Simulation summary

InSb2Se (P-1)
functional: r²SCAN
volume per atom: 35 Å³/atom

LiMgAgTe<sub>2</sub> (No. 119)
functional: r²SCAN
computed minimum vertical band gap: 1.635 eV

RuRhAl<sub>2</sub> (No. 123)
functional: GGA-PBEsol
Debye temperature from elastic constants: 544.8 K

Fe<sub>3</sub>GaSb<sub>2</sub> (No. 191)
functional: HSE
electronic density of states near the Fermi level (within about 0.4 eV): 0.411 states/eV per atom
maximum local spin moment: 3.070 μ_B

SrAgSn<sub>3</sub> (No. 107)
functional: GGA-PBEsol
lowest Γ-point phonon frequency excluding acoustic modes (imaginary reported as negative): 42.94 1/cm
phonon resistivity ρ<sub>ph</sub> perpendicular to c at T = 300 K: 21.14 uOhm cm
e-ph resistivity at 300 K (I ∥ c): 136.8 uOhm cm
electron-phonon coupling constant λ: 0.624
mean free path of electrons at 300 K: 7.135 nm

MgGa<sub>2</sub>GeO<sub>6</sub> (No. 146)
functional: HSE
remark: doubtful: it includes the strain energy of another functional's geometry
E<sub>f</sub>: -2.1 eV/atom

H<sub>2</sub>HgF<sub>4</sub> (No. 12), at a pressure of 1.5 GPa
functional: HSE06+D3
remark: doubtful: two programs disagree under rVV10; without LO-TO splitting
highest Γ-point phonon frequency: 2414 1/cm

YAg<sub>4</sub>Zn<sub>2</sub> (No. 139)
functional: r²SCAN
volume per atom: 18 Å³/atom

MgCdZnO3 (P3m1), +1.5% uniaxial strain along [1-100], other dimensions held
functional: MACE-MPA-0 (machine-learned potential)
E<sub>strain</sub>: 1.459 meV/atom
uniaxial stress (tension positive): 2.251 GPa

ZnO (No. 186)
functional: r²SCAN
volumetric mass density: 5.726 g/cc
average nearest-neighbor distance: 1.971 angstrom
a: 3.224 angstrom
c lattice constant: 15.73 angstrom
average distance from the O site to its 4 nearest neighbors: 1.972 angstrom
observed: ZnO (zincite, P63mc): density = 5.66 g/cm³ (293 K)

AsGa<sub>3</sub>N<sub>4</sub> (No. 160)
functional: GGA-PBEsol
E<sub>f</sub>: -0.1 eV/atom

LaPt<sub>3</sub> (No. 221)
functional: r²SCAN
volume per atom: 19 Å³/atom
observed: volume = 16.91 Å³/atom (diffraction)

MnGa<sub>2</sub>Se<sub>4</sub> (No. 82), -3.6% (001) biaxial strain
functional: DFT-LDA
volume per atom: 22 Å³/atom
observed: unstrained MnGa2Se4 (I-4): volume = 24.76 Å³/atom (diffraction)

InGaZnO<sub>4</sub> (No. 160), -3% (11-20) biaxial strain
functional: B1WC
computed minimum vertical band gap: 2.750 eV
observed: unstrained InGaZnO4 (R-3m): band gap = 3.5 eV (single crystal)

ordered Li<sub>3</sub>As<sub>0.5</sub>Sb<sub>0.5</sub> (No. 187)
functional: r2SCAN+SOC
volume per atom: 18 Å³/atom

Cs<sub>2</sub>KNaOI<sub>2</sub> (No. 71)
functional: r²SCAN
lowest Γ-point phonon frequency excluding acoustic modes (imaginary reported as negative): 24.23 1/cm
average high-frequency dielectric constant: 2.977
long-wavelength index of refraction (isotropic average): 1.725

CuSn<sub>2</sub>As<sub>3</sub> (No. 9)
functional: r²SCAN
lowest Γ-point phonon frequency excluding acoustic modes (imaginary reported as negative): 47.16 1/cm

CsAsN<sub>2</sub> (No. 227)
functional: HSE
lowest Γ-point phonon frequency excluding acoustic modes (imaginary reported as negative): -193.0 1/cm

ordered Sn<sub>0.5</sub>Ge<sub>1.5</sub>O<sub>3</sub> (No. 146), at a pressure of 0.5 GPa
functional: HSE
computed minimum vertical band gap: 4.293 eV

RuRh (P-6m2)
functional: GGA-PBEsol
Debye temperature from elastic constants: 494.8 K

ordered Al<sub>0.5</sub>In<sub>0.5</sub>N (No. 115)
functional: evGW0@r2SCAN
computed bandgap energy: 2.3 eV
observed: Al0.5In0.5N (alloy, wurtzite, P63mc): optical gap = 2.56 eV (film, sputtered on sapphire, degenerate n-type 10^20-10^21 cm-3, Burstein-Moss shifted)

Pb<sub>2</sub>AuI<sub>7</sub> (No. 2)
functional: SG4
volume per atom: 38 Å³/atom

CoIrPt<sub>4</sub> (No. 12)
functional: PBEsol+DMFT
max. long-lived d moment (PM state): 1.498 μ_B
maximum equal-time d-shell moment: 1.869 μ_B
QP mass enhancement: 2.139

LaAu<sub>2</sub>Zn<sub>2</sub> (No. 139), under uniaxial strain of +1.5% in the [001] direction
functional: HISS+SOC
electronic density of states near the Fermi level (within about 0.2 eV): 0.463 states/eV per atom
E<sub>strain</sub>: 0.825 meV/atom
uniaxial stress (tension positive): 0.823 GPa